We ran HSE06+BSE on FrK3Br4 (Cmmm) and found that its refractive index at 589 nm including excitonic effects is 1.804.

When CaIn2PbI6 (R3, no. 146) is calculated with DFT (PBEsol), the formation enthalpy is -0.98 eV/atom.

When Fr2Na3Cl5 (C2/m, no. 12) is calculated with DFT (PBEsol), the cell volume per atom is 30.3 Å³/atom.

We ran vdW-DF3-opt2 on BaPdTe2O6 (C2/c, no. 15) and found that its calculated Eg is 1.67 eV.

We ran DFT (r2SCAN) on Sc2PBi (P63/mmc, no. 194) (pressurized to 0.5 GPa) and found that its calculated Eg is 0.00 eV.

When RbO2Cl (Cmcm, no. 63) is calculated with PBE0, the calculated minimum vertical band gap is 5.514 eV.

When Ag3AsO4 (P-43n, no. 218) (under biaxial strain of +3% in the (001) plane, other dimensions fixed) is calculated with M06-SX, the calculated Eg is 1.55 eV. As measured, unstrained Ag3AsO4 (P-43n) has a band gap of 1.55 eV (powder, diffuse reflectance).

We ran PBEsol+DMFT on Sc2TiO (P63/mmc) and found that its calculated Eg is 0.00 eV.

When RbNaAuSb (Ama2, no. 40) is calculated with DFT (r2SCAN) (remark: doubtful), the average ε∞ is 7.967 and the orientationally averaged refractive index in the long-wavelength limit is 2.823.

We ran DFT (r2SCAN) on MnNiGa (I4mm) and found that its DOS near EF (about ±0.2 eV) is 0.475 states/eV per atom, its average electron speed at the Fermi level is 5.167 10⁵ m/s, its spin polarisation in the vicinity of the Fermi level is -24.16 % and its highest spin magnetic moment among all atomic sites is 3.848 Bohr magnetons.

When V4Ni (C2/m) (+3% biaxial strain in the (001) plane, other dimensions held) is calculated with hybrid DFT (HSE06), the calculated Eg is 0.00 eV.

We ran SCAN on Ti3Bi (P63/mmc) and found that its DOS near EF (about ±0.4 eV) is 1.282 states/eV per atom.

When SbGaO3 (Pcca, no. 54) is calculated with LDA (VWN), the electron effective mass is 0.36 m₀.

When RbLi2H3 (Immm, no. 71) is calculated with DFT (PBEsol), the softest optical mode frequency at q = 0 (negative if unstable) is 178.4 cm-1.

When Tc2As3P5 (P1, no. 1) is calculated with PET-OMat-S (machine-learned potential), the formation enthalpy is -0.25 eV/atom.

We ran r²SCAN+D3(BJ) on AlSCl (P3m1) (+0.5% uniaxial strain along [1-100]) (remark: without LO-TO splitting) and found that its highest optical phonon frequency at Γ is 583 cm-1.

We ran MS1 on Cs4Ag2PAs (Amm2, no. 38) and found that its directionally averaged hole effective mass (harmonic mean) is 1.282 m₀.

We ran DFT (r2SCAN) on Cs2KAu3Br6 (C2/m) and found that its electron effective mass is 0.61 m₀.

When scheelite-type LuVO4 (I41/a) (-2.4% biaxial strain in the (110) plane) is calculated with r²SCAN-L, the cell volume per atom is 11.2 Å³/atom. As measured, unstrained LuVO4 (I41/amd) has a volume of 12.80 Å³/atom (298 K, diffraction).

We ran DFT (PBEsol) on MgCd2HgS4 (Pm, no. 6) and found that its calculated minimum vertical band gap is 1.042 eV.

We ran DFT (r2SCAN) on TaRh2Zn (I4/mmm, no. 139) and found that its intrinsic resistivity at 300 K is 13.8 μΩ-cm.

When MgSc2Au (Fm-3m, no. 225) is calculated with r²SCAN+SOC, the cell volume per atom is 20.4 Å³/atom.

We ran DFT (PBEsol) on CaYPt2 (Amm2, no. 38) and found that its DOS near EF (about ±0.2 eV) is 0.443 states/eV per atom, its average electron speed at the Fermi level is 5.161 10⁵ m/s, its Voigt–Reuss–Hill shear modulus is 33.00 GPa, its Young's modulus (Voigt–Reuss–Hill average) is 88.17 GPa, its orientationally averaged unscreened plasma frequency is 4.212 eV and its orientation-averaged ρλ product is 17.01 10⁻¹⁶ Ω m².

We ran TM on Al2PSb (P3m1, no. 156) (ε_[11-20] = -1.5%, uniaxial) and found that its cell volume per atom is 24.1 Å³/atom.

When CdSn2Se2Te (P3m1) is calculated with BEEF-vdW, the cell volume per atom is 29.5 Å³/atom.

When BaAs2Bi (C2/m) is calculated with DFT (PBEsol), the bulk elastic modulus is 32 GPa.

We ran PET-OMat-S (machine-learned potential) on Mn2NiPt9 (P-3m1) and found that its softest optical mode frequency at q = 0 (negative if unstable) is 64.78 cm-1.

We ran PET-OMat-S (machine-learned potential) on Hf4TeSe3 (C2, no. 5) and found that its Voigt–Reuss–Hill shear modulus is 68.86 GPa, its Young's modulus (Voigt–Reuss–Hill average) is 174.6 GPa, its max. Γ phonon freq. (computed cell) is 223.4 cm-1, its alloy formation enthalpy from the I41md parent compounds HfSe and HfTe is 38.00 meV per atom, its Hill-averaged Poisson ratio is 0.268 and its longitudinal sound speed in the polycrystalline material is 4.468 km s⁻¹.

We ran TPSSh on SrCa2N2 (P-3m1) and found that its calculated Eg is 2.28 eV.

We ran r²SCAN+D3(BJ) on BaZnOSe (P63mc, no. 186) (keeping the BaZnOS lattice) and found that its εs is 9.9.

When Zr2ReRh (P4/mmm, no. 123) (keeping the Zr2FeRh lattice) is calculated with hybrid DFT (HSE06) (remark: without LO-TO splitting), the highest optical phonon frequency at Γ is 274 cm-1.

We ran DFT (PBEsol) on AlHfZn (I4mm, no. 107) and found that its C13 is 87.37 GPa, its C33 is 141.6 GPa, its C44 is 85.97 GPa, its orientationally averaged unscreened plasma frequency is 4.963 eV, its free-carrier plasma energy in the ab plane is 5.568 eV and its c-axis unscreened plasma energy is 3.448 eV.